Simulation summary

MgCN2 in #194, -2.4% uniaxial strain along [1-100] by DFT-HSE06 → atomic volume 10.7 Å³ per atom
CaMgNb2B8 in #71 by BEEF-vdW → atomic volume 10.0 Å³ per atom
Y2CN2O2 in #164, +3% biaxial strain in the (0001) plane by DD-RSH-CAM → calculated direct gap Eg,dir 5.995 eV
Ba2Mg3Ge in #166 by DFT-PBEsol → lowest optical-branch frequency at the BZ center (negative for an imaginary mode) 73.26 cm⁻¹
Te in #152, at 2 GPa by DFT-r2SCAN → elastic constant C33 86.72 GPa, elastic constant C44 41.12 GPa, Poisson's ratio νH in the Hill approximation 0.248, aggregate compressional wave velocity VP 3.083 km/s, polycrystalline shear wave velocity 1.785 km/s, elastic-constant Debye temperature TD 184.3 K [lab value: Te (P3121) at ambient pressure: C33 70.8 GPa (single crystal), C44 31.3 GPa (single crystal, 295 K, sound velocity); Te (P3221) at ambient pressure: transverse speed of sound 1.41 km/s (polycrystal, 98% dense, ultrasonic pulse-echo); Te (hexagonal, P3121) at ambient pressure: Poisson's ratio 0.33, longitudinal speed of sound 2610 m/s, or 2.61 km/s (293 K); Te (trigonal, P3121) at ambient pressure: Debye temperature 153 K]
Sr2FeH6 in #225 by DFT-PBEsol → Poisson's ratio νH in the Hill approximation 0.235, aggregate compressional wave velocity VP 5.052 km/s, polycrystalline shear wave velocity 2.974 km/s, elastic-constant Debye temperature TD 441.1 K
LiIrTe2 in #164, +2.25% shear strain between [11-20] and [1-100] by DFT (LDA) → lowest optical-branch frequency at the BZ center (negative for an imaginary mode) 147.8 cm⁻¹
Ga3NPSb in #156, +2.25% shear strain between [0001] and [11-20] by PET-OMat-S (machine-learned potential) → lowest optical-branch frequency at the BZ center (negative for an imaginary mode) 43.32 cm⁻¹
Mg3MoP4 in Pmn21, -0.5% uniaxial strain along [100] by DFT-r2SCAN → strain energy Es 0.084 meV/atom, uniaxial stress (+ tensile, − compressive) -0.228 GPa
BaMnWO6 in P312, +1% uniaxial strain along [11-20] by GW (G0W0@r²SCAN) → calculated E_gap 3.63 eV
CaInICl2 in #36 by DFT-r2SCAN → electron effective mass m* 1.66 mₑ
β-Ga2O3 in #12, +2% biaxial strain in the (001) plane by B3PW91 → calculated E_gap 4.10 eV [lab value: unstrained Ga2O3 (β, C2/m): band gap 4.85 eV (approximate)]
CoSi in #71, on the lattice of RuSi by MACE-MPA-0 (machine-learned potential) → lowest optical-branch frequency at the BZ center (negative for an imaginary mode) 98.64 cm⁻¹
CuGaW2O6 in R3, +1.6% biaxial strain in the (0001) plane, other dimensions held by DFT-HSE06 → density of states N(E) averaged over approximately EF ± 0.2 eV 0.397 states/eV per atom, strain energy Es 6.830 meV/atom, ⟨σ∥⟩ (tension positive) 6.189 GPa
TaNb2Si2 in #127 by MS2 → density of states N(E) averaged over approximately EF ± 0.4 eV 0.524 states/eV per atom
Pt3Ni2Au in P4/mmm, at 10 GPa by AM05 → density of states N(E) averaged over approximately EF ± 0.2 eV 1.294 states/eV per atom, spin polarization around the Fermi energy -29.21 %, largest on-site spin moment 0.623 Bohr magnetons
TiTe3 in #11, at 8 GPa by DFT (LDA) → lowest optical-branch frequency at the BZ center (negative for an imaginary mode) 45.33 cm⁻¹
NbVN2 in Pmm2, 2 + 2 superlattice by PBEsol+DMFT → calculated E_gap 0.00 eV
GaAl4N5 in #82 by PBEsol+D3(BJ) (remark: doubtful) → electron effective mass m* 0.37 mₑ
HgPb3Se4 in P-43m by DFT-HSE06 → calculated E_gap 0.25 eV
TaNi2Si2 in #139, at 10 GPa by WC → calculated E_gap 0.00 eV
Sn2Si3C3 in #6, on the lattice of Ge2Si3C3 by DFT-PBEsol (remark: without LO-TO splitting) → highest phonon wavenumber at q = 0 (without LO–TO splitting) 1042 cm⁻¹
MgScNi in Cmcm by r²SCAN+SOC → atomic volume 17.4 Å³ per atom
RbCdSbBr3Cl3 in #1, +1.6% uniaxial strain along [100], other dimensions held by DFT-PBEsol → lowest optical-branch frequency at the BZ center (negative for an imaginary mode) 24.80 cm⁻¹, average high-frequency dielectric constant 3.443, long-wavelength refractive index n∞ averaged over polarisation directions 1.856